{"formula": "HfGa3", "sg": "Fmmm", "xc": "DFT (r2SCAN)", "lattice parameter a [Å]": 5.446, "cell parameter along the b axis [Å]": 5.464, "unit-cell parameter c [Å]": 9.027, "mass per unit volume [g/cm3]": 9.586, "avg. NN distance r_NN [Å]": 2.723, "average distance between Ga and its 12 nearest neighbours [Å]": 2.888}
{"formula": "Al3P2As", "sg": "P3m1", "xc": "DFT (r2SCAN)", "lattice parameter a [Å]": 3.917, "unit-cell parameter c [Å]": 9.595, "mass per unit volume [g/cm3]": 2.837, "avg. NN distance r_NN [Å]": 2.382, "smallest first-neighbour distance of arsenic [Å]": 2.422, "maximum first-shell bond length around arsenic [Å]": 2.452}
{"formula": "SnGe₇Si₄", "sg": "P1, #1", "case": "(001)-plane biaxial strain: +1.6%", "xc": "DFT (r2SCAN)", "lattice parameter a [Å]": 7.047, "cell parameter along the b axis [Å]": 7.048, "unit-cell parameter c [Å]": 6.915, "mass per unit volume [g/cm3]": 4.390, "avg. NN distance r_NN [Å]": 2.433, "smallest first-neighbour distance of tin [Å]": 2.595}
{"formula": "CaSn₂", "sg": "P3̄m1, #164", "xc": "DFT (r2SCAN)", "lattice parameter a [Å]": 4.484, "unit-cell parameter c [Å]": 5.231, "mass per unit volume [g/cm3]": 5.059, "avg. NN distance r_NN [Å]": 3.013, "smallest first-neighbour distance of calcium [Å]": 3.253, "maximum first-shell bond length around calcium [Å]": 3.253}
{"formula": "NbVAl", "sg": "Imma, #74", "xc": "DFT (r2SCAN)", "lattice parameter a [Å]": 4.909, "cell parameter along the b axis [Å]": 5.156, "unit-cell parameter c [Å]": 7.378, "mass per unit volume [g/cm3]": 6.077, "avg. NN distance r_NN [Å]": 2.649}
{"formula": "Ga₂AlPAs₂", "sg": "P3m1, #156", "case": "(0001)-plane biaxial strain: +0.75%", "xc": "DFT (r2SCAN)", "lattice parameter a [Å]": 3.989, "unit-cell parameter c [Å]": 9.665, "mass per unit volume [g/cm3]": 4.329, "avg. NN distance r_NN [Å]": 2.418, "smallest first-neighbour distance of gallium [Å]": 2.374, "maximum first-shell bond length around gallium [Å]": 2.449}
{"formula": "FeGaGe", "sg": "P4/nmm, #129", "xc": "DFT (r2SCAN)", "lattice parameter a [Å]": 3.957, "unit-cell parameter c [Å]": 5.416, "mass per unit volume [g/cm3]": 7.760, "avg. NN distance r_NN [Å]": 2.447, "average distance between Ga and its 10 nearest neighbours [Å]": 2.658}
{"formula": "TaMo₂", "sg": "Cmcm, #63", "xc": "DFT (r2SCAN)", "lattice parameter a [Å]": 3.195, "cell parameter along the b axis [Å]": 13.62, "unit-cell parameter c [Å]": 4.501, "mass per unit volume [g/cm3]": 12.65, "avg. NN distance r_NN [Å]": 2.719}
{"formula": "BaSc₂S₂Se₂", "sg": "Cccm, #66", "xc": "DFT (r2SCAN)", "lattice parameter a [Å]": 6.808, "cell parameter along the b axis [Å]": 11.27, "unit-cell parameter c [Å]": 11.11, "mass per unit volume [g/cm3]": 3.503, "avg. NN distance r_NN [Å]": 2.610, "average distance between Ba and its 8 nearest neighbours [Å]": 3.353}
{"formula": "TaPtAl", "sg": "F4̄3m, #216", "xc": "DFT (r2SCAN)", "lattice parameter a [Å]": 6.035, "mass per unit volume [g/cm3]": 12.18, "avg. NN distance r_NN [Å]": 2.613}
{"formula": "In₄Al₃As₂Sb₅", "sg": "R3m, #160", "case": "+3% uniaxial deformation along [0001]", "xc": "DFT (r2SCAN)", "lattice parameter a [Å]": 4.398, "unit-cell parameter c [Å]": 78.39, "mass per unit volume [g/cm3]": 4.928, "avg. NN distance r_NN [Å]": 2.689, "smallest first-neighbour distance of arsenic [Å]": 2.508, "maximum first-shell bond length around arsenic [Å]": 2.694}
{"formula": "MgCoO₂", "sg": "P4/mmm, #123", "xc": "DFT (r2SCAN)", "remark": "not the ground state; doubtful: the run may have ended in a false, metastable or unconverged electronic or spin state", "lattice parameter a [Å]": 2.955, "unit-cell parameter c [Å]": 4.286}
{"formula": "CBrN", "sg": "Pmmn, #59", "case": "at p = 2 GPa", "xc": "HSE06+D3", "lattice parameter a [Å]": 3.763, "cell parameter along the b axis [Å]": 5.563, "unit-cell parameter c [Å]": 5.653, "mass per unit volume [g/cm3]": 2.972, "avg. NN distance r_NN [Å]": 1.361, "smallest first-neighbour distance of nitrogen [Å]": 1.156, "expt.": "CBrN (Pmmn) at ambient pressure: density = 2.015 g/cm³ (293 K)"}
{"formula": "NbRhPtCu", "sg": "I4̄m2, #119", "xc": "DFT (r2SCAN)", "lattice parameter a [Å]": 3.935, "unit-cell parameter c [Å]": 7.479, "mass per unit volume [g/cm3]": 13.04, "avg. NN distance r_NN [Å]": 2.714}
{"formula": "TaMoIr₁₀", "sg": "C2/m, #12", "xc": "DFT (r2SCAN)", "lattice parameter a [Å]": 7.747, "cell parameter along the b axis [Å]": 7.767, "unit-cell parameter c [Å]": 6.104, "mass per unit volume [g/cm3]": 20.97, "avg. NN distance r_NN [Å]": 2.698, "conventional-cell β [°]": 108.5}
{"formula": "ordered Sn₀.₂₅Si₀.₇₅", "sg": "Pmmn, #59", "case": "-4.5% uniaxial deformation along [010]", "xc": "DFT (r2SCAN)", "lattice parameter a [Å]": 4.040, "cell parameter along the b axis [Å]": 7.718, "unit-cell parameter c [Å]": 5.837, "mass per unit volume [g/cm3]": 3.703, "avg. NN distance r_NN [Å]": 2.374, "smallest first-neighbour distance of tin [Å]": 2.556}
{"formula": "InPO₄", "sg": "I4̄, #82", "xc": "hybrid DFT (HSE06)", "lattice parameter a [Å]": 5.282, "unit-cell parameter c [Å]": 7.785, "mass per unit volume [g/cm3]": 3.208, "avg. NN distance r_NN [Å]": 1.612, "expt.": "InPO4 (orthorhombic, Cmcm): density = 4.9 g/cm³ (298 K)"}
{"formula": "ordered Ba₀.₅Ca₀.₅AuAs₀.₇₅P₀.₂₅", "sg": "Cm, #8", "case": "at p = 2 GPa", "xc": "DFT (r2SCAN)", "lattice parameter a [Å]": 18.37, "cell parameter along the b axis [Å]": 4.428, "unit-cell parameter c [Å]": 7.673, "mass per unit volume [g/cm3]": 8.188, "avg. NN distance r_NN [Å]": 2.773, "smallest first-neighbour distance of calcium [Å]": 3.063}
{"formula": "BaZnSn", "sg": "P6₃/mmc, #194", "xc": "DFT (r2SCAN)", "lattice parameter a [Å]": 4.692, "unit-cell parameter c [Å]": 9.981, "mass per unit volume [g/cm3]": 5.611, "avg. NN distance r_NN [Å]": 3.033, "expt.": "a = 4.699, c = 9.843 Å (diffraction)"}
{"formula": "In3AlP2Sb2", "sg": "Pmm2", "xc": "DFT (r2SCAN)", "lattice parameter a [Å]": 4.315, "cell parameter along the b axis [Å]": 4.350, "unit-cell parameter c [Å]": 12.23, "mass per unit volume [g/cm3]": 4.895, "avg. NN distance r_NN [Å]": 2.615}
{"formula": "NiCuSn₄", "sg": "P4/mmm, #123", "xc": "DFT (r2SCAN)", "lattice parameter a [Å]": 4.463, "unit-cell parameter c [Å]": 6.357, "mass per unit volume [g/cm3]": 7.830, "avg. NN distance r_NN [Å]": 2.726, "smallest first-neighbour distance of copper [Å]": 2.761, "maximum first-shell bond length around copper [Å]": 2.761}
{"formula": "wurtzite BAs", "xc": "DFT (r2SCAN)", "lattice parameter a [Å]": 3.367, "unit-cell parameter c [Å]": 5.578, "mass per unit volume [g/cm3]": 5.197, "avg. NN distance r_NN [Å]": 2.067, "smallest first-neighbour distance of boron [Å]": 2.067, "maximum first-shell bond length around boron [Å]": 2.087, "expt.": "BAs (F-43m): density = 5.22 g/cm³"}
{"formula": "ordered Si₀.₇₅Ge₀.₂₅TeI", "sg": "P1, #1", "case": "(010)-plane biaxial strain: -0.75%", "xc": "r²SCAN+D3(BJ)", "lattice parameter a [Å]": 7.740, "cell parameter along the b axis [Å]": 7.876, "unit-cell parameter c [Å]": 7.979, "mass per unit volume [g/cm3]": 4.586, "avg. NN distance r_NN [Å]": 2.449, "smallest first-neighbour distance of iodine [Å]": 2.433}
{"formula": "MgTaN₂", "sg": "I4₁/amd, #141", "xc": "DFT (r2SCAN)", "lattice parameter a [Å]": 4.288, "unit-cell parameter c [Å]": 8.843, "mass per unit volume [g/cm3]": 9.531, "avg. NN distance r_NN [Å]": 2.144}